formula	symmetry	system	experimental value	method	remark	result
SrCuGe₃	I4mm	-	-	vdW-DF-C09	-	volume 20.0 Å³ per atom
Zr₂CoIr₃In₂	C222	+3% biaxial strain parallel to (010), zero out-of-plane strain	-	GGA-PBEsol	without LO-TO splitting	top optical phonon 226 cm⁻¹
RhAs	P6₃/mmc	-	-	HSE	-	density of states within about 0.2 eV of the Fermi level 0.440 states/eV per atom; mean Fermi velocity 7.703 10⁵ m/s
RbNaAuBi	Ama2	-	-	GGA-PBEsol	-	volume 32.7 Å³ per atom
K₂H₂I₃Br	P3m1	-	-	r²SCAN	-	mean electron mass 0.54 electron masses
HfAlC₂	P4/mmm	ε_[001] = -2.4%, uniaxial	-	HSE	-	volume 11.3 Å³ per atom
PtCu₂Al	F4̄3m	-	-	HSE12s	-	density of states within about 0.2 eV of the Fermi level 0.254 states/eV per atom; mean Fermi velocity 12.74 10⁵ m/s; shear modulus (Hill average) 30.48 GPa; Young's modulus (Hill average) 86.04 GPa; elastic constant C11 165.6 GPa; elastic constant C12 159.9 GPa
Ni2AuAg	Fm-3m	-	-	GGA-PBEsol	-	density of states within about 0.2 eV of the Fermi level 1.375 states/eV per atom; mean Fermi velocity 1.955 10⁵ m/s; spin polarisation near the Fermi level -48.13 %; shear modulus (Hill average) 40.75 GPa; Young's modulus (Hill average) 113.6 GPa; elastic constant C11 185.7 GPa
Zn₂Hg₄STe₅	P3m1	-	-	r2SCAN+rVV10+SOC	doubtful: the gap is so narrow that the bands may be crossed or inverted	computed smallest direct gap 0.076 eV
Pb4SnS3TeSe	Imm2	-	-	r²SCAN	doubtful: the cell and its end members may not have kept one structure	energy of mixing from Pb4SnS3Se2 and Pb4SnS3Te2 in the Imm2 structure 0.451 meV/atom
YCo₂Si₂	I4/mmm	-	a = 3.888, c = 9.734 Å (powder, X-ray diffraction)	r²SCAN	-	density 6.050 g/cm³; mean distance to the nearest neighbour 2.404 Å; lattice constant a 3.852 Å; lattice constant c 9.728 Å; mean distance from the Co site to its 4 nearest neighbours 2.254 Å
H₃OI	R3m	-	-	r2SCAN+rVV10	doubtful: it relaxed to a cell whose proportions differ from the given one's by over 8%	volume 15.7 Å³ per atom